crystal	space group	system	experimental value	functional	result
Li2TiO3	C2/m	-	Li2TiO3 (C2/c): volume 8.86 Å³/atom (diffraction)	hybrid DFT (HSE06)	average volume per atom 8.8 Å³ per atom
monoclinic Ca2ZrO4 (calcium zirconium oxide)	P2_1/c, monoclinic	-	-	hybrid DFT (HSE06)	calculated bandgap 5.59 eV
rhombohedral RaHfF6 (radium hafnium fluoride)	R-3, rhombohedral	-	-	PBE0	net magnetization 0.00 μB/atom
perovskite KNiF3	Pm-3m	-	shear modulus 45.6 GPa (cubic perovskite, 298 K, Hill average of measured single-crystal elastic constants, ultrasonic pulse)	r²SCAN+U	modulus of elasticity in shear 46 GPa; elastic modulus (E) 117 GPa
BiI3	Cmcm	-	BiI3 (R-3): smallest direct gap 1.96 eV (single crystal, spectroscopic ellipsometry)	DFT (PBE)	calculated lowest direct bandgap 2.35 eV
hexagonal LuMn3CoB (lutetium manganese cobalt boride)	P6/mmm, hexagonal	-	-	DFT (r2SCAN)	E_f -0.18 eV atom⁻¹
tetragonal Ir2Pt6B (iridium platinum boride)	I4/mmm, tetragonal	-	-	DFT (PBE)	average volume per atom 14.7 Å³ per atom
tetragonal NaCsH2Se2	I4/m, tetragonal	-	-	derived from G0W0 with the Bethe-Salpeter equation (from r²SCAN)	calculated absolute offset of the optical energy gap from 3.1 eV 1.37 eV
hexagonal Fe-Be compound FeBe3	P6_3/mmc, hexagonal	spin polarisation off	-	DFT (PBE)	average volume per atom 8.3 Å³ per atom
cubic ScKRb2F6	-	-	volume 18.34 Å³/atom (300 K, diffraction)	hybrid DFT (HSE06)	average volume per atom 18.9 Å³ per atom
orthorhombic K2HfP2 (potassium hafnium phosphide)	Ibam, orthorhombic	-	-	DFT (PBE)	E_f -0.71 eV atom⁻¹
tetragonal Th2YSiN5	P-4c2, tetragonal	-	-	DFT (r2SCAN)	E_f -1.76 eV atom⁻¹
trigonal Pt-Cu-Al compound PtCuAl3	P3m1, trigonal	-	-	r²SCAN+rVV10	filled d-band upper edge position -3.04 eV
TlCaBr3	Pnma	-	-	r²SCAN+rVV10	Tl s character of the valence band edge 25 %
monoclinic U4BC3	C2/m, monoclinic	-	-	DFT (r2SCAN)	density 14.51 g/cm³; energy relative to the most stable decomposition products 4 meV atom⁻¹; E_coh 6.72 eV atom⁻¹; electronic density of states at the Fermi level N(EF) 0.76 per eV per atom
triclinic InTlSi2Se6	P1, triclinic	-	-	r²SCAN+rVV10	average volume per atom 27.1 Å³ per atom
rhombohedral La-Co compound La5Co19	R-3m, rhombohedral	-	-	DFT (r2SCAN)	E_f 0.06 eV atom⁻¹
Li2ZnO2	Fdd2	-	-	a fit to the RPA's screening (on r²SCAN's bands)	reciprocal screening length 1.37 Å⁻¹
orthorhombic Na4Ti3O8 (sodium titanium oxide)	F222, orthorhombic	-	-	hybrid DFT (HSE06)	calculated lowest direct bandgap 4.01 eV
monoclinic BiCs2BS4	C2/m, monoclinic	-	-	DFT (r2SCAN)	density 4.23 g/cm³; energy relative to the most stable decomposition products 20 meV atom⁻¹; E_coh 3.66 eV atom⁻¹
cubic trisodium phosphate	P-43m, cubic	-	-	hybrid DFT (HSE06)	calculated bandgap 5.11 eV
cubic ZrTiF6 (zirconium titanium fluoride)	Fm-3m, cubic	-	-	hybrid DFT (HSE06)	calculated bandgap 1.56 eV
tetragonal Mn-Ni-Ga-Al compound Mn2Ni4GaAl	P4/mmm, tetragonal	-	-	DFT (r2SCAN)	E_f -0.45 eV atom⁻¹
tetragonal silica	I4/m, tetragonal	-	-	DFT (r2SCAN)	net magnetization 0.00 μB/atom